Computed values

elpasolite AgCs2SbCl6
functional: BLYP
formation energy: -1.35 eV per atom

rock-salt NaBr
functional: r²SCAN+D4
remark: without LO-TO splitting
highest zone-center phonon: 143 cm⁻¹
lab value: NaBr (Fm-3m): highest zone-centre phonon 135 cm⁻¹ (film, far-infrared transmission)